DFT results

* ScNb4Fe5 (space group P4/mmm, no. 123), -1.2% axial strain in the [100] direction: r2SCAN calculated VBM–CBM gap 0.00 eV
* W3Zn3O8 (space group R-3m): PBEsol calculated VBM–CBM gap 0.00 eV
* hcp Ta (space group P63/mmc): HSE06 calculated VBM–CBM gap 0.00 eV [experiment: Ta (Im-3m): band gap 0 eV (a metal, no gap)]
* ZrSnSe4 (space group P2/m, no. 10), in the ZrPtSe4 lattice: vdW-DF-C09 calculated VBM–CBM gap 0.00 eV
* Ga2AlN2P (space group P3m1), at 5 GPa: r2SCAN+rVV10 calculated VBM–CBM gap 0.00 eV
* Ti4GaC2Se (space group P-6m2): r2SCAN calculated VBM–CBM gap 0.00 eV
* Na2AgTlF6 (space group R3, no. 146): HSE06 calculated VBM–CBM gap 2.97 eV
* Ag (space group Fm-3m), +1.5% biaxial strain in the (110) plane, other dimensions held: HSE06 calculated VBM–CBM gap 0.00 eV [experiment: unstrained Ag (Fm-3m): band gap 0 eV (a metal, no gap)]
* ordered CdS0.25Se0.5Te0.25 (space group Amm2, no. 38), P = 2 GPa: PBEsol (remark: doubtful: the gap is so narrow that the bands may be crossed or inverted) calculated VBM–CBM gap 0.13 eV
* ordered Cd0.6Mg0.4Se0.8Te0.2 (space group R3m, no. 160): HISS+SOC calculated VBM–CBM gap 1.16 eV
* ordered Hf0.25Zr0.75P (space group P3m1, no. 156): M11-L calculated VBM–CBM gap 0.00 eV
* Sc2PSe (space group Pmmn): PBEsol calculated VBM–CBM gap 0.00 eV
* TaNiGa (space group P-62m, no. 189): r2SCAN calculated VBM–CBM gap 0.00 eV
* ZnHfF6 (space group P-31c, no. 163): HSE06 calculated VBM–CBM gap 8.66 eV
* Si2H2Cl4 (space group P21/c), on the lattice of Ge2H2Cl4: B3PW91 calculated VBM–CBM gap 6.17 eV
* CaRhPdGe2 (space group I-4m2, no. 119): HSE06 calculated VBM–CBM gap 0.00 eV